compound  space group  case  experiment  method  remark  highest-frequency Γ mode without LO–TO splitting [1/cm]
hexagonal yttrium dialuminide  P6/mmm  +1% equibiaxial strain in (0001)  -  HSE06  without LO-TO splitting  350
rhombohedral ordered FeAl₀.₅Ga₁.₅O₄  R-3m  -  -  r²SCAN  not the ground state; doubtful: the run may have ended in a false, metastable or unconverged electronic or spin state; without LO-TO splitting  766
tetragonal bismuth oxyselenide  I4/mmm  -  -  PET-MAD-S 1.6 (machine-learned potential)  without LO-TO splitting  427
tetragonal SrTiO3  I4/mcm  +2.4% shear strain between [110] and [001]  unstrained SrTiO3 (cubic perovskite, Pm-3m): highest zone-centre phonon = 544 cm⁻¹ (single crystal, 300 K, infrared ellipsometry)  HSE06  without LO-TO splitting  853
CuAl3P2Se2  P-4m2  -1% biaxial strain in the (001) plane  -  r²SCAN  without LO-TO splitting  463
Hf2Mo  Cmcm  -  -  MACE-MPA-0 (machine-learned potential)  without LO-TO splitting  149
rhombohedral CaZnSe₂  R-3m  -  -  HSE06  without LO-TO splitting  225
Hg3Cd3S5Se  P3m1  -  -  r²SCAN  without LO-TO splitting  291
L21 TiCo₂Ge  -  under biaxial strain of +2% in the (110) plane, other dimensions fixed  -  PBEsol  without LO-TO splitting  245
orthorhombic nitrogen  C222₁  at 1 gigapascals  N2 (Pa-3) at ambient pressure: highest zone-centre phonon = 2328 cm⁻¹ (Raman)  MACE-MPA-0+D3(BJ) (machine-learned potential)  without LO-TO splitting  2434
L12 TiNi3  Pm-3m  -  -  EAM (force field)  without LO-TO splitting  339
CuAgSi2N2O2  Pm  -  -  MACE-MPA-0 (machine-learned potential)  without LO-TO splitting  1039
rhombohedral Nb₂Ni₃Co  R-3m  -  -  HSE06  without LO-TO splitting  398
cubic Cs₃TaS₄  I-43m  lattice parameters set to Tl₃TaS₄ values  -  PBEsol  without LO-TO splitting  425
hexagonal CuAg₃  P-6m2  -  -  EAM (force field)  without LO-TO splitting  199
TiCo2Sn  Fm-3m  on the lattice of HfCo2Sn  -  r²SCAN  without LO-TO splitting  192